Simulation summary

HSE06 run on beta-BiTaO4 finished: cell volume per atom = 14 Å³ per atom; vs lab value: BiTaO4 (Pnna): volume = 13.72 Å³/atom (diffraction)
r2SCAN run on La2Rh3Si5 in No. 72 finished: magnetic moment per atom = 0.0 μB/atom
r²SCAN+D4 run on AlO(OH) in Cmc21 finished: formation energy per atom = -2.5 eV per atom; vs lab value: formation enthalpy = -996.1 kJ/mol (calorimetry)
r²SCAN+rVV10 run on TlScTe2 in No. 166 finished: static k value = 25
r2SCAN run on MgWB4 in No. 71 finished: formation energy per atom = -0.3 eV per atom
r2SCAN run on Ti2NbIn in P4/mmm finished: cell volume per atom = 18 Å³ per atom
PBEsol run on CaIr2SiP in No. 107 finished: formation energy per atom = -0.9 eV per atom
r2SCAN run on Ti2SbN in No. 194 finished: cell volume per atom = 14 Å³ per atom
r²SCAN, with a whole hole run on Rb2LiAlH6 in No. 225, element: Li, hole: whole finished: energy of the first inflection in the lithium K-edge XANES in the full core-hole (FCH) approximation = 59.20 eV, position of the first Li K-edge XANES peak (full core hole) = 59.60 eV, absorption cross-section at the first Li K-edge peak with a full core hole = 17.21 Mb, position of the most intense feature in the lithium K-edge spectrum calculated with a full 1s hole = 59.60 eV
r²SCAN+rVV10 run on K3Au3P2 in No. 166 finished: D_calc = 6.16 g/cc, atomisation energy per atom = 3.20 eV per atom
r²SCAN+rVV10 run on ZrRe in No. 221 finished: D_calc = 13.04 g/cc, atomisation energy per atom = 7.21 eV per atom, N(EF) = 0.62 per eV per atom
BSE on r²SCAN run on LiBH4 in No. 9 finished: X-ray linear dichroism (XLD) at the lithium K edge = 16.140 Mb, energy of the first Li K-edge peak below the conduction band minimum (BSE) = 2.1 eV
r²SCANh run on LiCrSnSe4 in No. 10 finished: r2SCANh band gap = 1.17 eV, minimum direct gap minus fundamental gap from r2SCANh = 0.44 eV
r2SCAN run on Zn2Si2O3(PO4)2 in P1 finished: E_compound − E_competing phases = 32 meV atom⁻¹
r²SCAN+rVV10 run on rock-salt ScS in No. 225 finished: D_calc = 3.65 g/cc, atomisation energy per atom = 5.80 eV per atom, N(EF) = 0.503 per eV per atom; vs lab value: density = 3.66 g/cm³ (x-ray)
r²SCAN+D4 run on SbOBr in No. 40 finished: cell volume per atom = 25 Å³ per atom